Simulation summary

Task: estimate the PET-OMat-S (machine-learned potential) result for the hcp Ti(0001) surface (13.8 Å thick film).
Answer: surface energy γ 1.72 J/m²
When Ti (P63/mmc) is measured, the mean surface energy is 1.7 J/m².

Task: estimate the GGA-PBE result for the (010) surface of Cd3Zn2Se4Te (Cm) (8.6 Å film).
Answer: electron affinity χ 4.16 eV

Task: estimate the HSE06@PBE result for CdCl2 (R-3m, rhombohedral).
Answer: theoretical max. energy gap near EF 4.713 eV and theoretical HOMO-LUMO gap 4.713 eV
Experiment gives it a band gap of 6.4 eV (single crystal, near-normal-incidence reflectance).

Task: estimate the GGA-PBEsol result for the orthorhombic PdGe(001) surface (12.4 Å thick film).
Answer: mean nearest-neighbor separation 2.485 angstrom, geometric slab thickness excluding atomic radii 11.26 angstrom and shortest nearest-neighbor distance 2.471 angstrom

Task: estimate the LAK result for a neutral Sb-on-Se antisite (6-fold site) in BiSbSeTe2 (Cm, monoclinic) (30-atom supercell, referenced to the pure elements) (remark: doubtful: it includes the strain energy of another functional's geometry).
Answer: energy of formation 1.40 eV

Q: What does LDA give for Al substituting for Si (site 4 of 4) in ordered Si0.5Sn0.5 (P1, triclinic) (substitution level 1/16)?
A: The N(E) within ~0.4 eV of EF is 0.130 states/eV per atom.

Q: What does r²SCAN give for Sc2ZrAs2Se2 (Pmmm, orthorhombic)?
A: The N(E) within ~0.4 eV of EF is 0.321 states/eV per atom.

Task: estimate the r2SCAN+rVV10 result for a two-dimensional crystal of VSnS3Se (P21/m, monoclinic) (1-layer).
Answer: net magnetic moment μ 0.17 Bohr magnetons per atom

Q: What does GGA-PBE give for ordered CdSe0.75Te0.25 (Cm, monoclinic)?
A: The mean atomic volume is 31.4 Å3/atom.

Q: What does GGA-PBE give for B4AlSbAs4 (Cm, monoclinic) (remark: doubtful)?
A: The me* is 0.44 mₑ.

Q: What does GGA-PBEsol give for a two-dimensional crystal of ordered InSe0.75S0.25?
A: The cell parameter a is 3.948 angstrom, the unit cell dimension b is 6.830 angstrom and the geometric thickness (center to center of the outermost atoms) is 5.384 angstrom.

Task: estimate the GGA-PBE result for the Ge2SiC(11-20) surface (R3m, rhombohedral) (5.3 Å thick film) (remark: doubtful: it includes the strain energy of another functional's geometry).
Answer: surface energy γ 0.70 J/m²